When Cs2Mg2KTlTe4 in Cm is calculated with AM05, the average volume per atom is 42 Å³ per atom.

We ran DFT (PBEsol) on Cs2TlCl5 (cesium thallium chloride) in I4mm and found that its average volume per atom is 36 Å³ per atom. Experimentally, Cs2TlCl5 (Pnma) has a volume of 32.49 Å³/atom (diffraction).

When Ag5ZnP (silver zinc phosphide) in P4/mmm is calculated with PET-OMat-S (machine-learned potential), the average volume per atom is 18 Å³ per atom.

When Sc4FeBi intermetallic in C2/c is calculated with DFT (PBEsol), the average volume per atom is 22 Å³ per atom.

We ran DFT-LDA on Li5AgV2S6Se2 in Cm and found that its average volume per atom is 24 Å³ per atom.

When Sc2ZrCoCu2Al3 in Amm2 is calculated with r2SCAN meta-GGA, the average volume per atom is 16 Å³ per atom.

We ran r2SCAN meta-GGA on SrAgTeF in P4/nmm and found that its average volume per atom is 23 Å³ per atom.

When CaV3O8 in C2/m is calculated with r2SCAN meta-GGA, the average volume per atom is 13 Å³ per atom.